Computed values

Compound & Space group & Case & Theory & Remark & Result & expt. \\
\hline
delta-hafnium nitride(001) slab & - & 13.6 Å film & PBE & - & work function Φ 2.2 eV & HfN (Fm-3m): work function 3.7 eV \\
Cs3RbF4 & Pm-3m, cubic & neutral F vacancy (next to 6 Cs), 32-atom cell, from the pure elements & r2SCAN+D3(BJ) & - & E_f 6.4 eV & - \\
Al2Ga3As5 & Cm, monoclinic & Ge incorporated on the Al sublattice (site 2 of 2), 1 in 6 & PBE & - & unit-cell edge length a 7.102 Å; cell length b 4.099 Å; c 16.73 Å; average distance from the dopant site to its 4 nearest neighbors 2.544 Å; volumetric strain based on volume per atom 1.285 % & - \\
sinoite (disilicon dinitride oxide) & - & Se incorporated on the N sublattice, 1 in 12 & HSE06@PBE & - & calculated maximum gap around the Fermi energy 2.857 eV; calculated energy gap between occupied and unoccupied states 1.882 eV; net magnetic moment of the simulation cell (spin only) 1 Bohr magnetons; largest on-site spin moment 0.240 Bohr magnetons & - \\
In3GaSe3S & P3m1 & neutral Ga-on-S antisite, 32-atom cell, from the pure elements & r2SCAN+D4 & doubtful: it includes the strain energy of another functional's geometry & E_f 3.7 eV & - \\
delta-titanium hydride(111) slab & - & 7.7 Å film & PBEsol & - & calculated bandgap 0.0 eV & bulk TiH2 (Fm-3m): band gap 0 eV (metallic, no gap) \\
zinc germanium nitride (ZnGeN2) & P21/c, monoclinic & (010) surface, 9.6 Å film & PBEsol & - & VBM depth below vacuum 5.9 eV & - \\
Te8S(100) slab & C2, monoclinic & 11.0 Å film & PBE & doubtful: the k-points may have missed a band edge, or a crossing of bands & VBM depth below vacuum 4.6 eV & - \\
AlGaPAs & Pmc21 & (010) surface, 13.6 Å film & PBEsol & - & VBM depth below vacuum 5.2 eV & - \\
M-type lutetium tantalate(010) slab & - & 16.3 Å film & PBE & - & surface energy σ 1.3 J m⁻² & - \\
α-germanium monosulfide & - & - & rev-vdW-DF2 & - & unit-cell edge length a 10.55 Å; cell length b 3.669 Å; c 4.304 Å; calculated density 4.175 g cm⁻³; avg. NN distance rNN 2.455 Å; mean interlayer d-spacing 5.274 Å & a = 10.44, b = 3.65, c = 4.3 Å (diffraction, on the paper's own axes), density 4.24 g/cm³ (orthorhombic) \\
zinc blende beryllium sulfide & - & - & LDA & - & calculated bandgap 2.8 eV & band gap 5.5 eV \\